Simulation summary

Q: What does revPBE give for TiTaC₂ in R-3m, no. 166 (on the lattice of HfTaC2)?
A: The electronic density of states near the Fermi level (within about 0.2 eV) is 0.344 states/eV per atom and the mean carrier speed at the Fermi energy is 6.051 10⁵ m/s.

Task: estimate the PET-OMat-S (machine-learned potential) result for K₂TaNbO₆ in P4/mmm, no. 123 (-2.4% uniaxial strain along [001]) (remark: without LO-TO splitting).
Answer: highest-frequency Γ mode without LO–TO splitting 884 1/cm

Task: estimate the DFT (PBE) result for tungsten mononitride (WN) in I4/mmm, no. 139 (+1.2% biaxial strain in the (001) plane).
Answer: ε⊥ (normal to the (001) plane) -1.609 %

Q: What does r2SCAN meta-GGA give for PdPt in P-3m1?
A: The electronic density of states near the Fermi level (within about 0.2 eV) is 1.870 states/eV per atom and the mean carrier speed at the Fermi energy is 3.021 10⁵ m/s.

Q: What does MACE-MPA-0+D3(BJ) (machine-learned potential) give for Ba₂ZrTiO₆ in P4/mmm, no. 123?
A: The atomic volume is 14.1 Å3/atom.

Task: estimate the DFT (PBE) result for MnCoPdNi in Pmm2, no. 25 (-3% biaxial strain in the (001) plane, other dimensions held).
Answer: electronic density of states near the Fermi level (within about 0.2 eV) 0.771 states/eV per atom, mean carrier speed at the Fermi energy 2.815 10⁵ m/s, DOS spin polarization near EF -45.47 %, maximum local spin moment 3.237 μ_B and average in-plane stress (tensile positive) -13.77 GPa

Q: What does SevenNet-0 (machine-learned potential) give for MnGa₄ in Im-3m, no. 229 (-1.5% uniaxial strain along [111])?
A: The strain energy is 1.062 meV/atom and the stress along the uniaxial loading direction (positive for tension) is -1.308 GPa.

Task: estimate the DFT (PBE) result for Sr2HfPbO6 in P4/mmm.
Answer: calculated direct band gap 1.027 eV

Q: What does PET-OMat-S (machine-learned potential) give for Hf5SiN8 in F-43m?
A: The G_Hill is 91.35 GPa, the Young's modulus E in the Hill approximation is 239.9 GPa, the c11 is 332.0 GPa, the c12 is 154.8 GPa, the c44 is 93.23 GPa and the isotropic Poisson ratio (VRH) is 0.313.

Task: estimate the DFT (PBE) result for RuIrCo in Imm2, no. 44 (-1.6% uniaxial strain along [001]).
Answer: magnetic moment 0.27 μB per atom

Q: What does DFT (PBEsol) give for Pb2HfTiO6 in Pmm2 (+1.6% biaxial strain in the (001) plane)?
A: The length of lattice vector a is 4.083 angstrom, the length of lattice vector b is 8.063 angstrom, the c is 4.127 angstrom, the volumetric mass density is 9.005 g/cm^3, the mean nearest-neighbor separation is 2.049 angstrom and the minimum first-shell distance around Hf is 1.985 angstrom.

Q: What does HSE06+D3(BJ)-ATM give for Sc₂InGaO₆ in R3, no. 146 (+2% biaxial strain in the (11-20) plane, other dimensions held)?
A: The calculated electronic band gap is 5.13 eV.

Q: What does PET-OMAD-S (machine-learned potential) give for PTaO₄ in Cmmm, no. 65 (+2% uniaxial strain along [010])?
A: The lowest ω_opt(Γ) (< 0 if imaginary) is 147.6 1/cm.

When AgSnF6 (P-1) is measured, the volume is 14.73 Å³/atom (diffraction).
Q: What does DFT (PBEsol) give for AgSnF₆ in P-1, no. 2?
A: The atomic volume is 15.0 Å3/atom.

Task: estimate the DFT (PBEsol) result for CdZnS₂ in P3m1, no. 156 (-1.2% uniaxial strain along [0001]).
Answer: ⟨ε⊥⟩ 0.381 %

Q: What does r2SCAN meta-GGA give for a sheet of InGaS2 (-1% biaxial strain in its plane)?
A: The electron band mass is 0.24 mₑ.

Task: estimate the SCAN result for Ti4IrNi3 in P4/mmm.
Answer: electronic density of states near the Fermi level (within about 0.2 eV) 1.141 states/eV per atom

Q: What does DFT (PBEsol) give for La₂ScGa₉ in P-3m1, no. 164?
A: The E_f is -0.49 eV/atom.

Task: estimate the GFN1-xTB (tight binding) result for B₃AlN₂As₂ in P3m1, no. 156.
Answer: atomic volume 11.1 Å3/atom

Task: estimate the rev-vdW-DF2 result for a 2D sheet of Ge₄SSeTe₂ (+1% biaxial strain in its plane).
Answer: electron band mass 0.20 mₑ

Q: What does DFT (PBE) give for a sheet of NbOBrI (+1.5% biaxial strain in its plane)?
A: The VBM depth below vacuum is 5.50 eV.

Q: What does SevenNet-0 (machine-learned potential) give for Pb₂HfZrO₆ in Pmm2, no. 25 (remark: without LO-TO splitting)?
A: The highest-frequency Γ mode without LO–TO splitting is 691 1/cm.

Q: What does DFT-LDA give for bismuth(I) iodide (BiI) in P6₃/mmc, no. 194 (remark: doubtful)?
A: The electronic density of states near the Fermi level (within about 0.2 eV) is 1.037 states/eV per atom.

Q: What does PET-MAD-S 1.6 (machine-learned potential) give for BaSrHfZrO6 in R-3m (+1% uniaxial strain along [1-100])?
A: The strain energy is 1.007 meV/atom and the stress along the uniaxial loading direction (positive for tension) is 2.269 GPa.

Task: estimate the r2SCAN+rVV10 result for Fe2PCl in P4mm (-2% uniaxial strain along [110]).
Answer: magnetic moment 1.28 μB per atom

Q: What does CHGNet 0.3.0 (machine-learned potential) give for SnGe₉Si₂ in P3m1, no. 156?
A: The atomic volume is 24.1 Å3/atom.

Q: What does DFT (PBE) give for antiperovskite La₃PbC?
A: The electronic density of states near the Fermi level (within about 0.2 eV) is 0.538 states/eV per atom, the G_Hill is 38.91 GPa, the Young's modulus E in the Hill approximation is 96.08 GPa, the c11 is 119.9 GPa, the c12 is 30.59 GPa and the c44 is 35.48 GPa.

Q: What does DFT-LDA give for BiRuO₃ in R3m, no. 160?
A: The electronic density of states near the Fermi level (within about 0.2 eV) is 0.560 states/eV per atom.

Q: What does PBE+U give for Pb₂ZnV₂O₈ in Cmce, no. 64?
A: The magnetic moment is 0.00 μB per atom.

Q: What does DFT (PBE) give for MnVO3 in R-3 (at 1.5 GPa)?
A: The volume change is -1.009 %.

Q: What does PBE+U give for LiNiF₄ in Cmmm, no. 65 (remark: doubtful)?
A: The reciprocal of the direction-averaged inverse hole effective mass is 1.998 mₑ.

Q: What does r2SCAN meta-GGA give for Nb₃VC₂N₂ in R3m, no. 160 (on the lattice of Hf3VC2N2)?
A: The calculated electronic band gap is 0.00 eV.